First-principles data

We ran GGA-PBE on NaMo3Se3 [P63/m, #176] and found that its lattice constant a is 8.827 Å, its lattice constant c is 4.505 Å, its density is 5.985 g/cm³, its mean distance to the nearest neighbour is 2.720 Å and its shortest distance between two atoms is 2.628 Å. Experiment gives it a = 8.655, c = 4.485 Å (Tl2Mo6Se6 type, single crystal, X-ray diffraction). When CaCo2As2 [I4/mmm, #139] is calculated with GGA-PBEsol, the lattice constant a is 3.962 Å and the lattice constant c is 10.10 Å. In the lab, CaCo2As2 (I4/mmm) shows c = 10.273 Å (ThCr2Si2-type collapsed tetragonal, x-ray diffraction). We ran DFT-LDA on PdZn [R-3m, #166] and found that its lattice constant a is 2.830 Å and its lattice constant c is 11.92 Å. We ran r²SCAN on Cd4S3Te [P3m1, #156] and found that its lattice constant a is 4.279 Å, its lattice constant c is 13.98 Å, its density is 5.046 g/cm³, its mean distance to the nearest neighbour is 2.580 Å and its mean distance from Te to its 4 nearest neighbours is 2.777 Å. We ran GGA-PBEsol on LiFeP [P4/nmm, #129] and found that its lattice constant a is 3.659 Å and its lattice constant c is 5.864 Å. Experiment gives it a = 3.696 Å (single crystal). When Ge4SSe2Te [Pm, #6] is calculated with r2SCAN+rVV10, the lattice constant a is 4.581 Å, the lattice constant b is 3.843 Å and the lattice constant c is 11.09 Å. When W5Ge2Si8 [I4mm] is calculated with GGA-PBEsol, the lattice constant a is 3.225 Å and the lattice constant c is 39.48 Å. When CuPt-ordered Ga2AsSb [R3m] is calculated with GGA-PBE, the lattice constant a is 4.236 Å and the lattice constant c is 20.76 Å.